DFT results

Calculations on Co2PdPt4Cu (P4mm) with r2SCAN yield a volume of 13.8 Å³ per atom. Calculations on PtSnBr6 (R3) with rev-vdW-DF2 yield a volume of 30.7 Å³ per atom. Calculations on BeAl2TiO6 (P-1) with r2SCAN yield a volume of 8.8 Å³ per atom. Calculations on Cs2AcBr5 (Cmcm) with PBE yield a volume of 45.3 Å³ per atom. Calculations on CuZr4Se4 (P-43m) with PBE yield a volume of 20.3 Å³ per atom. Calculations on LaAuSn (P6_3mc) with PBE yield a volume of 26.6 Å³ per atom. Calculations on Y3CHSe2 (R3m) with r2SCAN yield a volume of 18.7 Å³ per atom. With r2SCAN, we obtain for SrAlBO4 (P6_3) a volume of 11.8 Å³ per atom. Calculations on HoPd4Au3 (Pmmm) with vdW-DF3-opt2 yield a volume of 16.8 Å³ per atom. With PBE, we obtain for KCuZnTe2 (Cccm) a volume of 28.4 Å³ per atom. Calculations on CsKFe2O4 (P2_1) with r2SCAN yield a volume of 17.0 Å³ per atom. Calculations on TaNbO4I2 (P2_1/m) with r2SCAN yield a volume of 19.8 Å³ per atom. With r2SCAN+rVV10, we obtain for BaCu2ThSe4 (C2/m) a volume of 26.0 Å³ per atom. Calculations on Rb4RuH6 (Im-3m) with r2SCAN+rVV10 yield a volume of 23.7 Å³ per atom. Calculations on Ag3Co2Cl10 (R-3) with r2SCAN+U yield a volume of 30.0 Å³ per atom. Calculations on Th2Au (I4/mcm) with r2SCAN yield a volume of 28.0 Å³ per atom. Experimentally, it has a volume of 27.79 Å³/atom (diffraction). With PBE, we obtain for MnBeB (P-62m) a volume of 7.6 Å³ per atom. With r2SCAN, we obtain for Gd2SnGe2 (P4/mbm) a volume of 23.7 Å³ per atom. With PBE, we obtain for rubidium permanganate (I4_1/a) a volume of 18.8 Å³ per atom. In experiments on RbMnO4 (Pnma), the volume is 17.42 Å³/atom (diffraction). Calculations on Li3Fe3Sb2O12 (P1) with r2SCAN yield a volume of 10.3 Å³ per atom. With r2SCAN, we obtain for HgZn(SeCN)4 (I-4) a volume of 22.2 Å³ per atom. In experiments on it, the volume is 21.32 Å³/atom (293 K, diffraction). With PBE, we obtain for calcium selenite (P2_13) a volume of 15.2 Å³ per atom. Calculations on Na2TlAu3Te3 (R-3c) (no spin) with r2SCAN+rVV10 yield a volume of 27.2 Å³ per atom. With r2SCAN+rVV10, we obtain for potassium lead tribromide (Cmcm) a volume of 33.9 Å³ per atom. With r2SCAN, we obtain for ThCoAl2Si (I4mm) a volume of 17.7 Å³ per atom. With r2SCAN, we obtain for Mn2Cu (I4/mmm) a volume of 13.4 Å³ per atom. Calculations on Na3SrBiO5 (P-1) with r2SCAN yield a volume of 14.2 Å³ per atom. Calculations on Sr2ScP2Cl (P-3m1) (no spin) with r2SCAN yield a volume of 25.5 Å³ per atom. Calculations on Eu2H3S3Cl (Pm) with r2SCAN+rVV10 yield a volume of 20.6 Å³ per atom. Calculations on Ca7Mg3O10 (P1) with r2SCAN+U yield a volume of 12.6 Å³ per atom. Calculations on Mn2F7 (P2_1/m) with r2SCAN+rVV10 yield a volume of 13.0 Å³ per atom. Calculations on Cs2SrH4 (I4/mmm) with r2SCAN yield a volume of 26.2 Å³ per atom.